Compound & Symmetry & Case & measured & Method & Result \\
\hline
cubic CdS & F$\bar{4}$3m & - & volume = 24.81 Å³/atom (diffraction) & DFT (LDA) & average volume per atom 23.7 Å3/atom \\
cubic ordered In$_{0.75}$Ga$_{0.25}$As & P$\bar{4}$3m & in the In$_{3}$GaSb$_{4}$ lattice & unstrained In0.75Ga0.25As (alloy, F-43m): band gap = 0.57 eV (13 K, photoluminescence) & DFT-PBEsol & calculated energy gap 0.00 eV \\
monoclinic Y$_{6}$ScInN$_{8}$ (yttrium scandium indium nitride) & C2/m & - & - & DFT-PBEsol & CBM effective mass 0.26 m_e \\
orthorhombic GaAl$_{2}$Sb$_{3}$ (gallium aluminum antimonide) & Imm2 & uniaxial strain ∥ [010]: +2% & - & DFT-PBE & direction-averaged hole mass m$_{h}$ (harmonic mean) 0.114 m_e; ΔE vs. the undeformed cell 2.739 meV/atom; uniaxial normal stress (compression negative) 1.450 GPa \\